Calculated properties

When Mg2CdZnSe4 [Amm2] is calculated with PET-OMAD-S+D3(BJ) (machine-learned potential) (remark: without LO-TO splitting), the highest zone-center phonon frequency is 306 cm⁻¹.
When Ir6SiGe [I-42m] is calculated with WC, the volume is 14.0 Å³ per atom.
When Mg5CdO6 [P-3m1] (on the lattice of Mg5ZnO6) is calculated with DFT-PBEsol, the calculated band gap is 2.85 eV.
We ran MEAM (force field) on Cu3Au-type PdCu3 and found that its energy relative to the I4/mmm structure is 9.61 meV/atom.
When CsRbMg3SiAs4 [P2] is calculated with DFT-r2SCAN (remark: doubtful), the mean electron effective mass is 0.45 electron masses.
We ran BEEF-vdW on Co4HfZrGe4 [Cmmm] and found that its density of states within about 0.4 eV of the Fermi level is 0.723 states/eV per atom.
We ran SevenNet-0 (machine-learned potential) on Bi2AlGaO6 [Cm] and found that its formation energy is -1.85 eV per atom.
We ran DFT-r2SCAN on YHfPt4Ge2 [P-6m2] and found that its calculated band gap is 0.00 eV.
We ran DFT-PBEsol on In4Al3GaO12 [P-1] (remark: without LO-TO splitting) and found that its highest zone-center phonon frequency is 679 cm⁻¹.
When ScAg [Cmcm] is calculated with DFT-r2SCAN (remark: without LO-TO splitting), the highest zone-center phonon frequency is 202 cm⁻¹.
When V3WSi2 [Fmm2] is calculated with DFT-HSE06, the density of states within about 0.2 eV of the Fermi level is 0.474 states/eV per atom, the shear modulus (Hill average) is 120.6 GPa, the Young's modulus (Hill average) is 308.8 GPa, the Poisson's ratio (Hill average) is 0.281, the longitudinal speed of sound in a polycrystal is 6.961 km/s and the transverse speed of sound in a polycrystal is 3.843 km/s.
We ran DFT-PBEsol on InGa5B2P8 [R3m] and found that its formation energy is -0.17 eV per atom.
When zinc silicon nitride [R-3m] (+0.5% uniaxial strain along [0001]) is calculated with DFT-HSE06, the calculated smallest direct gap is 4.314 eV.
We ran DFT-r2SCAN on AgSnF6 [P-1] and found that its lattice constant c is 5.673 Å, its density is 4.829 g/cm³, its mean distance to the nearest neighbour is 1.991 Å, its shortest distance from Sn to its first shell of neighbours is 1.934 Å and its longest distance from Sn to its first shell of neighbours is 2.002 Å. Measurements on AgSnF6 (P-1) find a = 5.204, b = 5.253, c = 5.632 Å (powder, on the paper's own axes).
When Zr3NbN2 [Amm2] is calculated with MS-PBEl, the density of states within about 0.2 eV of the Fermi level is 0.416 states/eV per atom.
When La2IrAg [P4/mmm] is calculated with DFT-PBEsol, the bulk modulus is 85 GPa.